DFT results

YNaF4 (R-3m), +1% [0001] uniaxial strain by PBE → mean transverse strain ε_trans -0.138 %
Sn2GeSi (Pmm2), -0.5% biaxial strain in the (001) plane by PBE → D(E) averaged from about 0.2 eV below to about 0.2 eV above E_F 0.050 states/eV per atom
layered hexagonal ScN by PBE (remark: doubtful) → average electronic part of the relative permittivity 8.057, zero-frequency electronic refractive index (directional average) 2.838 [expt.: ScN (Fm-3m): electronic permittivity 8.3 (film, spectroscopic ellipsometry), refractive index 2.46]
wurtzite GaP (P6_3mc) by GW (G0W0@PBE) → calculated band gap E_g 2.05 eV [expt.: GaP (P63mc): band gap 2.19 eV (nanostructure, film, 10 K, photoluminescence excitation)]